At the WC level, CdAu₂Sn (Pm) (lattice fixed to that of MgAu₂Sn) shows a density of states within about 0.2 eV of the Fermi energy of 0.309 states/eV per atom and a ⟨v_F⟩ of 9.536 10⁵ m/s.
At the vdW-DF3-opt1 level, Nb₂MoPd (P4/mmm) shows an enthalpy of formation of -0.16 eV atom⁻¹.
At the hybrid DFT (HSE06) level, B2 RhHf shows a computed electronic band gap of 0.00 eV. Measurements on RhHf (phase not stated) find a band gap of 0 eV (a metal, no gap).
According to DFT-PBEsol, CaCdYZn (P4mm) has a bulk elastic modulus of 48 GPa.
At the PBEsol+D3 level, Au₂HgSiS₃Se (Cm) shows an enthalpy of formation of -0.24 eV atom⁻¹.
At the DFT (LDA) level, NaRuF₆ (R3̄) (-1% (0001) biaxial strain) shows a maximum spin magnetic moment on a single atom of 2.030 μB.
At the DFT-PBEsol level, BaRh2In (R-3m) shows an elastic stiffness constant C13 of 19.08 GPa, an elastic stiffness constant C33 of 85.95 GPa, an elastic stiffness constant C44 of 11.82 GPa, an unscreened plasma energy averaged over polarisation directions of 3.603 eV, a free-carrier plasma energy in the ab plane of 4.196 eV and a c-axis unscreened plasma energy of 1.928 eV.
According to HSE06+D3(BJ), BaSrTeBr2 (P2/m) has an enthalpy of formation of -2.35 eV atom⁻¹.
According to DFT (r2SCAN), In₃Ga₄P₆As (R3m) has an enthalpy of formation of -0.42 eV atom⁻¹.
According to DFT (r2SCAN), Pb4SSe2Te (P2/m) (remark: without LO-TO splitting) has a highest Γ-point phonon frequency of 164 cm^-1.
According to hybrid DFT (HSE06), double perovskite strontium aluminum niobate has a cell parameter a of 7.772 angstrom, a ρ of 5.533 g/cm³, a mean nearest-neighbor separation of 2.087 angstrom and a mean bond length at the Sr site for 12-fold coordination of 2.748 angstrom. In experiments on it, a = 7.779 Å (295 K, X-ray powder diffraction).
At the SevenNet-l3i5 (machine-learned potential) level, Ba₂Ag₂S₂Se (C2/m) (+3% (001) biaxial strain) shows a frequency of the lowest Γ-point optical mode (negative values denote imaginary frequencies) of 43.29 cm^-1.
According to r2SCAN+rVV10, ordered Sn₀.₂₅Ge₀.₇₅Te (P3m1) has a density of states within about 0.4 eV of the Fermi energy of 0.117 states/eV per atom, a highest Γ-point phonon frequency of the simulation cell of 206.0 cm^-1 and a mixing energy relative to GeTe and SnTe in the P3m1 structure of 6.822 meV atom⁻¹.
At the PET-OMat-S (machine-learned potential) level, In₄P₂AsSb (P4̄m2) shows a frequency of the lowest Γ-point optical mode (negative values denote imaginary frequencies) of 40.88 cm^-1, a lattice thermal conductivity (κ_xx + κ_yy + κ_zz)/3 at 300 K of 10.90 W/(m·K), a lattice thermal conductivity perpendicular to the c axis at 300 K of 12.08 W/(m·K), a c-axis phonon thermal conductivity κ_ph at T = 300 K of 8.527 W/(m·K) and a κ_l,avg (300 K, no isotope scattering) of 10.93 W/(m·K).
At the DFT-PBEsol level, CuCNSe (P63mc) (on the lattice of CuCNS) shows a total (electronic + ionic) dielectric constant of 6.8.
According to GW (G0W0 from HSE06), Rb₂BeO₂ (I4/mmm) has a computed minimum direct band gap of 5.346 eV.